Computed values

At the SOGGA level, MgSe3Sn2 (space group Immm) shows a volume of 24 Å³/atom.

According to GGA-PBEsol, baddeleyite-type titanium dioxide (space group P21/c) (+1% uniaxial strain along [010]) has a volume of 10 Å³/atom. When unstrained TiO2 (P21/c) is measured, the volume is 8.68 Å³/atom (diffraction).

At the PET-MAD-S 1.6 (machine-learned potential) level, AgAu2CaIn3Y2 (space group Cm) shows a volume of 23 Å³/atom.

At the MACE-MPA-0 (machine-learned potential) level, Al2C4Ti3W3 (space group P3m1) (+0.8% uniaxial strain along [0001]) shows a volume of 12 Å³/atom.

At the r²SCAN level, Mg2SnSiN4 (space group I-42m) shows a volume of 12 Å³/atom.

According to GGA-PBEsol, Cd2Mg4S5Se (space group P3m1) has a volume of 24 Å³/atom.

According to r²SCAN, Cu8Ga (space group I4/mmm) has a volume of 12 Å³/atom.

According to r²SCAN, N3Nb2Ti (space group Immm) (-1.5% biaxial strain in the (100) plane) has a volume of 10 Å³/atom.